Simulation summary

PET-OMat-S (machine-learned potential) predicts that HfFeAs (P-62m) (remark: not the ground state) has a formation energy of -0.65 eV/atom.
r2SCAN meta-GGA predicts that K3SF (Pm-3m) has a formation energy of -1.90 eV/atom.
DFT-LDA predicts that Sr2Al2O5 (Immm) (remark: doubtful: it includes the strain energy of another functional's geometry) has a formation energy of -2.98 eV/atom.
DFT (PBEsol) predicts that Hf3VNi4 (P4/mmm) has a formation energy of -0.31 eV/atom.
HSE06 hybrid DFT gives Hf4NbWN6 (Amm2) a formation energy of -1.38 eV/atom.
DFT-LDA gives In2Bi2Se5 (P-3m1) (remark: doubtful: it includes the strain energy of another functional's geometry) a formation energy of -0.38 eV/atom.
PET-OMat-S (machine-learned potential) predicts that tungsten diselenide (WSe2) (P21/m) (remark: doubtful: it includes the strain energy of another functional's geometry) has a formation energy of -0.44 eV/atom. In the lab, WSe2 (P63/mmc) shows a formation enthalpy of -185.3 kJ/mol (298 K).
r2SCAN+D3(BJ)-ATM predicts that V2Pd2GeSi (Pmc21) (remark: doubtful: it includes the strain energy of another functional's geometry) has a formation energy of -0.45 eV/atom.
SevenNet-0 (machine-learned potential) gives Mn2Rh3Ge (P-3m1) a formation energy of -0.37 eV/atom.
HSE06 hybrid DFT gives Fe7Ni2 (P-31m) a formation energy of -0.05 eV/atom.
r2SCAN meta-GGA predicts that CaCe3Se4 (Cmmm) (remark: doubtful) has a formation energy of -2.15 eV/atom.
rMS-RPBEl predicts that Mn6BSi2 (P-62m) (spins ferromagnetic) has a formation energy of -0.28 eV/atom.
r2SCAN meta-GGA gives MgZnLa2In2 (Immm) a formation energy of -0.43 eV/atom.
PBEsol+SOC predicts that YHg2Al2 (I4/mmm) has a formation energy of -0.44 eV/atom.
DFT (PBEsol) predicts that BaReF6 (R-3m) has a formation energy of -2.78 eV/atom.
rev-vdW-DF2 predicts that TiMo2Se6 (P3m1) has a formation energy of -0.79 eV/atom.
DFT (PBEsol) predicts that La3CuHfSe7 (P63) (remark: doubtful: it relaxed to a cell whose proportions differ from the given one's by over 8%) has a formation energy of -1.59 eV/atom.
DFT (PBEsol) gives Na2Mg2AsP (P-4m2) a formation energy of -0.52 eV/atom.
r2SCAN+rVV10 predicts that MnBiO3 (Pm-3m) has a formation energy of -1.62 eV/atom.
rev-vdW-DF2 gives Hf3Ti3S2Se10 (Cm) a formation energy of -1.29 eV/atom.
HSE06 hybrid DFT predicts that Ru4SiGe (Pmn21) has a formation energy of -0.35 eV/atom.
PET-OMat-S (machine-learned potential) predicts that Ga5SiTe4 (I4/m) has a formation energy of -0.12 eV/atom.
HSE06 hybrid DFT predicts that SrPd2GaAl (I-4m2) (remark: doubtful: it includes the strain energy of another functional's geometry) has a formation energy of -0.79 eV/atom.
RPA@r2SCAN gives TaNb3C2N2 (P3m1) a formation energy of -0.74 eV/atom.
PET-OMat-S (machine-learned potential) predicts that Ga4P3N (Pm-3m) has a formation energy of 0.21 eV/atom.
SevenNet-l3i5 (machine-learned potential) predicts that Co3Cu (Pmmn) has a formation energy of 0.09 eV/atom.
DFT (PBEsol) gives Pb2Hg3SeTe4 (Immm) a formation energy of -0.18 eV/atom.
r2SCAN meta-GGA gives LaCoSn6 (P4/mmm) a formation energy of -0.05 eV/atom.
PET-MAD-S 1.6 (machine-learned potential) predicts that TaNb3As2Sb2 (Cm) has a formation energy of -0.44 eV/atom.
PET-OMAD-S (machine-learned potential) gives zirconium monotelluride (ZrTe) (Fm-3m) a formation energy of -0.55 eV/atom.
vdW-DF2 gives Mo4Se5Te3 (P3m1) (remark: doubtful: it includes the strain energy of another functional's geometry) a formation energy of -0.20 eV/atom.
r2SCAN+rVV10 predicts that Ru3Si (Fm-3m) has a formation energy of -0.01 eV/atom.